Calculated properties

- orthorhombic GeSe, freestanding sheet, number of layers: 3: PBE0@PBE ionization potential 5.12 eV; vs measured: GeSe (orthorhombic (GeS-type, Pnma)): ionisation energy = 5.47 eV (photoemission)